First-principles data

With PBE, we obtain for a Sb$_\text{Si}$ center (site 3 of 4) in SiO$_{2}$ [P1, #1] (1/8 substitution) an a of 4.979 Å, a length of lattice vector b of 7.149 Å, a c of 6.840 Å, a ⟨d⟩ from the doped site to its 4 NNs of 1.999 Å and a relative variation of the volume per atom of 1.987 %.
With MACE-MPA-0 (machine-learned potential), we obtain for NiPt(11-20) [P-6m2, #187] (9.5 Å thick) a surface energy γ of 1.92 J/m^2.
Calculations on a two-dimensional (2D) nanosheet of BN [P-6m2, #187] (1L) with HSE06@PBE yield a calculated band gap E$_{g}$ of 5.65 eV. In the lab, BN (P-6m2) shows an optical gap of 5.83 eV (film, 1 layer, UV-vis absorption).
With r²SCAN+SOC, we obtain for TaRe(100) [Cmmm, #65] (6.3 Å thick) an electronic DOS in a window of about ±0.2 eV centered on the Fermi energy of 0.725 states/eV per atom.
With GLLB-SC, we obtain for a two-dimensional (2D) nanosheet of Zr$_{2}$SnPtS$_{8}$ [C2/m, #12] (1L) a calculated minimum vertical band gap of 1.904 eV.
With LDA, we obtain for PbSnSe$_{2}$ [R-3m, #166] an a of 4.209 Å and a c of 20.81 Å.
Calculations on ordered HgS$_{0.5}$Se$_{0.5}$(11-20) [P3m1, #156] (4.3 Å thick) with PBEsol yield a surface energy γ of 0.14 J/m^2.
Calculations on NiCdSn$_{2}$ [P-3m1, #164] with PBE yield an electronic DOS in a window of about ±0.2 eV centered on the Fermi energy of 0.404 states/eV per atom and an average Fermi velocity of 8.371 10⁵ m/s.
With r2SCAN, we obtain for VRh$_{2}$Sn(100) [I4/mmm, #139] (6.0 Å thick) an electronic DOS in a window of about ±0.2 eV centered on the Fermi energy of 0.853 states/eV per atom, a spin polarization near E$_{F}$ of 20.83 % and a maximum local spin moment of 2.298 μB.
Calculations on a two-dimensional (2D) nanosheet of Bi$_{2}$Sb$_{2}$SeTe$_{5}$ [C2/m, #12] (layer count 3) with HSE06@PBE yield a calculated minimum vertical band gap of 0.608 eV.
Calculations on zinc blende InSb(110) [F-43m, #216] (6.9 Å thick) with PBE yield an ionization potential of 4.47 eV. Experimentally, it has an ionisation energy of 4.77 eV (single crystal, (110) face, photoelectric threshold).
Calculations on a Te$_\text{Se}$ center in rock salt CaSe (1/16 substitution) with PBE+D3(BJ) (remark: doubtful: it includes the strain energy of another functional's geometry) yield a ΔE$_{sub}$ of 1.01 eV.